orthorhombic NiFe2Si (space group Imm2, no. 44) by vdW-DF2 → net magnetic moment μ 1.21 μB/atom; vs measured: NiFe2Si (inverse Heusler, Hg2CuTi type, F-43m): saturation moment per atom = 1.025 μB (SQUID magnetometry)
cubic AlRuBa2O6 (space group Fm-3m, no. 225), +4.5% shear strain between [110] and [001] by DFT-LDA (remark: not the ground state) → net magnetic moment μ 0.22 μB/atom
orthorhombic PtFe2 (space group Cmmm, no. 65), on the lattice of Fe2Co by PBEsol+SOC → net magnetic moment μ 1.60 μB/atom
rhombohedral ReRbCl6 (space group R-3, no. 148), +1% biaxial strain in the (10-10) plane by optB88-vdW → net magnetic moment μ 0.25 μB/atom